Simulation summary

Formula; Symmetry; Case; Functional; Result; expt.
MgZrRh2; P4/mmm; (102) surface; DFT-r2SCAN; work function 4.05 eV; -
Hf3ZnC2Bi; R3m; (0001)-oriented surface; DFT-r2SCAN; surface energy per unit area 0.23 J/m²; -
Cd7Mg23CuTlS32; Cm; -; r2SCANh; calculated bandgap 1.69 eV; -
ordered In0.5Ga0.5N; Pmc2_1; -; DFT-r2SCAN; calculated bandgap 0.85 eV; In0.5Ga0.5N (alloy, wurtzite, P63mc): band gap = 1.75 eV (film, 295 K, optical absorption)
CuPt-ordered InAs0.5P0.5; -; -; DFT-r2SCAN; "crystallographic density D_x 5.15 g/cc; signed distance to the hull of all other phases (positive above) 7 meV atom⁻¹; cohesive energy per atom 3.14 eV atom⁻¹"; -
Zn3Mg3Te4Se2; P-4m2; -; DFT-HSE06; mean atomic volume 28.9 Å³ per atom; -
Li2CoN; P6/mmm; -; DFT-r2SCAN; magnetization M 0.00 Bohr magnetons per atom; -
Ca2As; I4/mmm; -; r2SCAN+rVV10; mean atomic volume 26.9 Å³ per atom; -